r²SCAN predicts that BaAgI5Br [P1] has an atomic volume of 45.8 Å^3/atom.
BEEF-vdW gives Sc3Bi2Te [C2/m] an atomic volume of 27.3 Å^3/atom.
PBEsol gives SnC [P4_2/mnm] an atomic volume of 16.7 Å^3/atom.
BEEF-vdW gives BaLa2Pt [R3m] an atomic volume of 41.2 Å^3/atom.
PBEsol predicts that Mo3Ru4Al [Cmmm] has an atomic volume of 14.0 Å^3/atom.
r²SCAN predicts that Na2YLiI5Br [P1] has an atomic volume of 37.1 Å^3/atom.
Tersoff (force field) gives GeSi2 [I4_1/amd] (uniaxial [100] strain of -2%) an atomic volume of 20.6 Å^3/atom.
optB88-vdW predicts that CaHOF [R3m] (+1.6% biaxial strain in the (0001) plane) has an atomic volume of 14.2 Å^3/atom.
TM predicts that rock-salt ZrN [Fm-3m] ((111) biaxial strain, ε = +3%) has an atomic volume of 12.4 Å^3/atom. Measurements on unstrained ZrN (Fm-3m) find a volume of 11.99 Å³/atom (diffraction).
HSE06 gives Pd3Ge [I4/mcm] an atomic volume of 14.8 Å^3/atom.
HSE06 predicts that Li2GeMoN4 [I-4] has an atomic volume of 11.8 Å^3/atom.
PET-OMat-S (machine-learned potential) predicts that Fe2CoPb [F-43m] has an atomic volume of 14.2 Å^3/atom.
HSE06 gives ZnTe [P3m1] an atomic volume of 29.0 Å^3/atom. When ZnTe (F-43m) is measured, the volume is 28.08 Å³/atom (diffraction).
MS0 predicts that B2 ScZn has an atomic volume of 18.7 Å^3/atom. In the lab, it shows a volume of 18.80 Å³/atom (diffraction).
r²SCAN gives NaAg2InCl6 [R3] an atomic volume of 24.3 Å^3/atom.
PBEsol gives wurtzite CdS [P63mc] (-2% uniaxial strain along [0001]) an atomic volume of 24.5 Å^3/atom. Experiment gives unstrained CdS (P63mc) a volume of 25.12 Å³/atom (diffraction).